A (111)-oriented surface of cuprite cuprous oxide (slab thickness = 7.3 Å) was studied in GGA-PBEsol, where its electron affinity χ equals 4.3 eV. Experiment gives Cu2O (cuprite, Pn-3m) an electron affinity of 3.2 eV. Within GGA-PBE, a (11-20)-oriented surface of rhombohedral sodium yttrium sulfide (NaYS2) (R-3m) (slab thickness = 6.0 Å) is found to have an electron affinity χ of 2.9 eV. Within GGA-PBE, a (11-20)-oriented surface of trigonal calcium nitride chloride (Ca2NCl) (P-3m1) (slab thickness = 7.2 Å) is found to have an electron affinity χ of 1.8 eV. Within r²SCAN, a sheet of BN (P-6m2) (3 layers) is found to have an electron affinity χ of 1.0 eV. In the lab, BN (cubic, F-43m) shows an electron affinity of -0.3 eV.